Calculated properties

Formula; Symmetry; Case; Theory; Remark; Result; experimental value
RhPt3Zn4; P4/mmm, #123; Pd at the Pt position (site 2 of 3), x_Pd = 16.7%; OFR2; -; density of states within about 0.4 eV of the Fermi level 0.255 states/eV per atom; -
LaFeO3; Imma, #74; -; r²SCAN+rVV10; -; "density of states within about 0.4 eV of the Fermi level 0.185 states/eV per atom; spin polarisation near the Fermi level -32.14 %; largest spin moment on one atom 4.035 μB"; LaFeO3 (Pnma): ordered moment = 4.4 μB (for Fe, 110 K, neutron powder diffraction)
Ti2MoC2Si; P63mc; Al substituting for Ti (3-fold site), 1 in 16; r²SCAN; -; density of states within about 0.4 eV of the Fermi level 0.321 states/eV per atom; -
VMnAl2; P4/mmm; neutral He interstitial, 32-atom cell; r²SCAN+rVV10; doubtful; "density of states within about 0.4 eV of the Fermi level 0.487 states/eV per atom; spin polarisation near the Fermi level -11.59 %; net spin moment of the cell 24.07 μB; largest spin moment on one atom 3.065 μB"; -
LaRhP; I41md, #109; C at the P position, on 1 of 10 sublattice sites; r²SCAN; -; density of states within about 0.4 eV of the Fermi level 0.513 states/eV per atom; -
Ca5Pb3; P63/mcm, #193; -; HSE12s; -; density of states within about 0.4 eV of the Fermi level 0.523 states/eV per atom; -
Nb4Ir5; I4/mmm, #139; -; HSE06; doubtful: the cell's symmetry or starting geometry may have kept it from a lower structure; density of states within about 0.4 eV of the Fermi level 0.536 states/eV per atom; -
NiAg4Al5; Pm, #6; neutral Ni antisite on the Al site (site 1 of 5), 40-atom host supercell; SG4; -; density of states within about 0.4 eV of the Fermi level 0.309 states/eV per atom; -
PdCu6; R-3m, #166; Pt at the Cu position (site 3 of 3), on 1 of 24 sublattice sites; LDA; -; density of states within about 0.4 eV of the Fermi level 0.320 states/eV per atom; -
VCu; Pmma, #51; -; N12; -; density of states within about 0.4 eV of the Fermi level 0.926 states/eV per atom; -
rock-salt InAs; Fm-3m, #225; Nb at the In position, on 1 of 16 sublattice sites; HISS; -; density of states within about 0.4 eV of the Fermi level 0.355 states/eV per atom; -
GaBPSb; Cm, #8; Si at the Sb position (site 3 of 3), on 1 of 6 sublattice sites; r²SCAN+SOC; -; density of states within about 0.4 eV of the Fermi level 0.076 states/eV per atom; -